How well do first-principles methods describe cubic MnZrF6 (Fm-3m)?

Lattice constant a. Calculations give 8.235 Å with DFT (r2SCAN), 8.211 Å with DFT (PBEsol), 8.308 Å with DFT (PBE) and 8.254 Å with hybrid DFT (HSE06). Experiment gives 8.17 Å (cubic, ordered ReO3 type, X-ray powder diffraction), 8.162 Å (ordered ReO3 type, cubic, 298 K) and 8.177 Å (300 K, powder X-ray diffraction).

Density. Calculations give 3.1 g/cm³ with DFT (r2SCAN), 3.08 g/cm³ with r2SCAN+U, 3.121 g/cm³ with DFT (PBEsol), 3.012 g/cm³ with DFT (PBE) and 3.072 g/cm³ with hybrid DFT (HSE06). Measurements give 3.177 g/cm³ (cubic, ordered ReO3 type, X-ray density).